Crystal & Space group & Theory & Volume [Å³/atom] & experiment \\
\hline
C15 CaAl$_2$ & Fd-3m, cubic & r2SCAN+rVV10 & 21.1 & volume = 21.49 Å³/atom (diffraction) \\
SrMgF$_4$ (strontium magnesium fluoride) & P2$_1$, monoclinic & PBE & 13.9 & volume = 13.20 Å³/atom (150 K, diffraction) \\